wurtzite gallium nitride by HSEsol -> calculated band gap 3.19 eV [experiment: band gap 3.4 eV (bulk)]
4H-SiC (P63mc) by HSE06+D3(BJ) -> calculated band gap 3.19 eV [experiment: band gap 3.26 eV (4H polytype)]
CdSnO$_{2}$ (Cmc2$_{1}$, orthorhombic) by DFT-PBE -> calculated band gap 0.31 eV
boron phosphide, 2D form by DFT (LDA) -> calculated band gap 0.83 eV
ordered W$_{0.25}$Mo$_{0.75}$SSe (Pm, monoclinic), (001) biaxial strain, ε = -2% by GFN1-xTB (tight binding) (remark: doubtful: it relaxed to a cell whose proportions differ from the given one's by over 8%) -> calculated band gap 1.24 eV
KYHg$_{2}$Cl$_{8}$ (Cm, monoclinic) by TPSS -> calculated band gap 2.16 eV
ordered Cd$_{0.75}$Zn$_{0.25}$Te$_{0.5}$Se$_{0.5}$ (Pm, monoclinic) by DFT-HSE06 -> calculated band gap 1.38 eV
rutile germanium dioxide (P4$_{2}$/mnm, tetragonal) by r²SCAN0 -> calculated band gap 4.74 eV [experiment: band gap 4.68 eV (rutile)]
orthorhombic copper germanide by r²SCAN+D3(BJ) -> calculated band gap 0.00 eV
ordered Mg$_{0.1}$Cd$_{0.1}$Zn$_{0.8}$O (P3m1, trigonal), ε_[1-100] = -1%, uniaxial by DFT-PBEsol -> calculated band gap 0.23 eV
ordered W$_{0.5}$Mo$_{0.5}$S$_{2}$ (P-6m2, hexagonal), (0001) biaxial strain, ε = +2% by DFT-HSE06 -> calculated band gap 1.09 eV [experiment: unstrained W0.5Mo0.5S2 (alloy, P63/mmc): band gap 1.4 eV (photoluminescence at ambient conditions)]
zinc blende aluminum nitride, ε_[111] = +0.8%, uniaxial by GW (G0W0 from PBE) -> calculated band gap 4.61 eV [experiment: unstrained AlN (zincblende, F-43m): band gap 5.34 eV]
PbSiN$_{2}$ (P3m1, trigonal), (0001) biaxial strain, ε = -0.5% by PBE+D3(BJ) -> calculated band gap 0.84 eV
Li2BrCl (Imma) by LAK -> calculated band gap 6.49 eV
Li$_{3}$NbS$_{4}$ (P-43m, cubic), (001) biaxial strain, ε = +2.25% by DFT-PBE -> calculated band gap 2.82 eV
cubic barium fluoride (Fm-3m, cubic), (110) plane strained biaxially by -3%, remaining dimensions unchanged by HSE06@PBE -> calculated band gap 8.87 eV [experiment: unstrained BaF2 (Fm-3m): band gap 10.59 eV]
K$_{2}$TeOF$_{4}$ (Cmcm, orthorhombic) by PBE0@PBE -> calculated band gap 7.29 eV
ScCu$_{3}$In$_{2}$O$_{6}$ (C2/m, monoclinic) by DFT-PBEsol -> calculated band gap 1.10 eV
Ca$_{3}$ZnF$_{8}$ (Cmmm, orthorhombic) by DFT-HSE06 -> calculated band gap 7.97 eV
SrHBr (P4/nmm), on the lattice of SrHI by GW (G0W0 from PBE) -> calculated band gap 5.75 eV
Ru$_{3}$O$_{4}$ (Fd-3m, cubic) by DFT-PBE (remark: doubtful) -> calculated band gap 0.00 eV
ordered In$_{0.5}$Al$_{0.5}$P$_{0.5}$As$_{0.5}$ (Pmm2, orthorhombic) by HSE06@PBE -> calculated band gap 1.57 eV
Hf$_{3}$Nb$_{3}$C$_{4}$ (P3m1, trigonal) by vdW-DF-cx -> calculated band gap 0.00 eV
PbGeSe$_{2}$ (P4mm, tetragonal) by DFT (LDA) -> calculated band gap 0.00 eV